According to hybrid DFT (HSE06), a nanosheet of MoTe2 (strained +0.5% along both in-plane axes) has a VBM depth below vacuum of 5.24 eV.

At the DFT (PBEsol) level, NiHf2 (space group Fm-3m) (remark: without LO-TO splitting) shows an ω_max(Γ) of 185 cm^-1.

At the DFT (r2SCAN) level, anatase-type IrO2 shows a V/N of 12.1 A^3/atom. Experimentally, IrO2 (P42/mnm) has a volume of 10.68 Å³/atom (diffraction).

At the DFT (PBE) level, Ba2TiSnO6 (space group Pmm2, #25) (under 9 GPa pressure) (remark: doubtful) shows a CBM effective mass of 0.56 m_0.

According to DFT-LDA, L11 NiCu (remark: doubtful) has an electronic density of states near the Fermi level (within about 0.2 eV) of 0.791 states/eV per atom and a ΔE relative to P-6m2 of -18.95 meV atom⁻¹.

At the CHGNet 0.3.0+D3(BJ) (machine-learned potential) level, Nb2O5 (space group Cmcm) shows a V/N of 14.6 A^3/atom. As measured, Nb2O5 (C2/c) has a volume of 11.91 Å³/atom (diffraction).

At the DFT (PBEsol) level, Sc (space group R-3m, #166) ((0001)-plane biaxial strain: +1%) shows an electronic density of states near the Fermi level (within about 0.2 eV) of 1.860 states/eV per atom, a mean carrier speed at the Fermi energy of 2.111 10⁵ m/s, a strain energy Es of 1.736 meV atom⁻¹ and a mean biaxial stress (tension positive) of 1.156 GPa.

At the DFT (PBE) level, PbZn2S2Se (space group P3m1, #156) (lattice parameters set to HgZn2S2Se values) shows a computed energy band gap of 0.77 eV.

At the DFT-LDA level, Co2OS (space group R-3m, #166) (nonmagnetic calculation) (remark: doubtful) shows an electronic density of states near the Fermi level (within about 0.4 eV) of 1.274 states/eV per atom.

According to DFT (r2SCAN), bcc Ag (remark: doubtful: it includes the strain energy of another functional's geometry) has an energy relative to fcc of 40.69 meV atom⁻¹.

At the DFT (PBEsol) level, Ti3Hf2CrN6 (space group P-6, #174) shows a mass density of 8.187 g/cc, a mean NN distance of 2.028 Å, a cell parameter a of 5.109 Å, a c-axis lattice parameter of 5.712 Å and a ⟨d⟩ from the Hf site to its 6 NNs of 2.181 Å.

According to DFT (PBEsol), Al8AsPSb6 (space group Amm2, #38) ([001], [100] shear strain component = +1.8%) has a computed minimum direct energy gap of 0.660 eV.

According to revPBE, InBP2 (space group P3m1, #156) (+3% [0001] uniaxial strain) has an electronic density of states near the Fermi level (within about 0.2 eV) of 0.153 states/eV per atom, a mean carrier speed at the Fermi energy of 3.667 10⁵ m/s, a strain energy Es of 11.19 meV atom⁻¹ and a uniaxial stress (tension positive) of 5.521 GPa.

According to GW (G0W0 from PBEsol), SiO2 (space group I41/amd, #141) has a computed energy band gap of 9.01 eV. Experiment gives SiO2 (amorphous, fused silica) a band gap of 9.0 eV (298 K).

At the DFT-LDA level, Pb3Zn3S5Se (space group P3m1, #156) shows a CBM effective mass of 1.13 m_0.

At the RPBE level, zinc blende ZnO (+3% [111] uniaxial strain, lateral dimensions fixed) shows a strain energy Es of 8.034 meV atom⁻¹ and a uniaxial stress (tension positive) of 6.359 GPa.

According to PET-OMat-S (machine-learned potential), Ni9Ga3C (space group P4/mmm, #123) has a V/N of 11.2 A^3/atom.

At the DFT (PBE) level, Cd3BiNAs2 (space group P-6m2, #187) (under 6 GPa pressure) shows an electronic density of states near the Fermi level (within about 0.2 eV) of 0.243 states/eV per atom.

At the DFT (PBEsol) level, In2Ga2P3Sb (space group Amm2) (+1% biaxial strain in the (010) plane) shows a distance from phosphorus to the furthest atom in its first coordination sphere of 2.607 Å and an εzz (z normal to the (010) plane) of -0.623 %.

According to hybrid DFT (HSE06), cubic perovskite LaGaO3 has a computed energy band gap of 4.68 eV. Experimentally, LaGaO3 (orthorhombic perovskite, Pnma) has a band gap of 4.4 eV.

According to DFT-LDA, zinc blende SnC has a computed minimum direct energy gap of 0.840 eV.

According to PBE0@PBE, HfWO5 (space group I4mm, #107) has a computed energy band gap of 3.95 eV.

According to DFT (PBE), PbSiGe2 (space group P3m1) (at 4.5 GPa) has a volume change of -7.349 %.

According to DFT (PBE), TiGe (space group P4/nmm, #129) has a formation energy from the elements of -0.42 eV atom⁻¹.